formula	space group	case	functional	remark	result	measured
TaReSe<sub>3</sub>Te	No. 156	under 6 GPa	SCAN	doubtful	maximum local spin moment 0.443 μ_B	-
Ni<sub>2</sub>AlO<sub>4</sub>	No. 227	-	DFT-PBEsol	-	maximum local spin moment 1.173 μ_B	-
Sr<sub>3</sub>HfMn<sub>2</sub>O<sub>9</sub>	No. 99	(001)-plane biaxial strain: -2.25%	DFT-HSE06	-	maximum local spin moment 2.833 μ_B	-
MnTe	No. 194	under 4 GPa	HSEsol	-	maximum local spin moment 4.170 μ_B	MnTe (NiAs type, P63/mmc) at ambient pressure: ordered moment = 5 μB (for Mn)
NiO	-	ultrathin sheet	HSE03	doubtful: the cells may be in different spin or electronic states, so their differences needn't come from the stated change	maximum local spin moment 0.978 μ_B	-
TlFeSe<sub>2</sub>O<sub>8</sub>	No. 150	-	DFT-r2SCAN	-	maximum local spin moment 4.170 μ_B	-
VAlO3	R32	-	DFT-HSE06	-	maximum local spin moment 1.880 μ_B	-
Cs<sub>4</sub>MnAs<sub>2</sub>Cl<sub>12</sub>	No. 166	uniaxially strained by -0.75% along [1-100]	DFT-PBEsol	-	maximum local spin moment 4.195 μ_B; E<sub>strain</sub> 0.130 meV/atom; uniaxial tensile stress (negative in compression) -0.207 GPa	-
SrMnO3	P63/mmc	spins alternating (0001) planes	DFT-r2SCAN	-	maximum local spin moment 2.700 μ_B	SrMnO3 (Pm-3m): ordered moment = 2.6 μB (for Mn, 77 K, neutron diffraction)
MnTi<sub>2</sub>PbO<sub>6</sub>	No. 146	-	WC	-	maximum local spin moment 4.087 μ_B	-
MnO2	Fd-3m	-2.25% biaxial strain in the (001) plane	PW91	-	maximum local spin moment 2.805 μ_B	unstrained MnO2 (rutile, P42/mnm): ordered moment = 2.34 μB (for Mn, neutron scattering)
BaAg2V2O7	I4/mmm	-	DFT-r2SCAN	-	maximum local spin moment 0.000 μ_B	-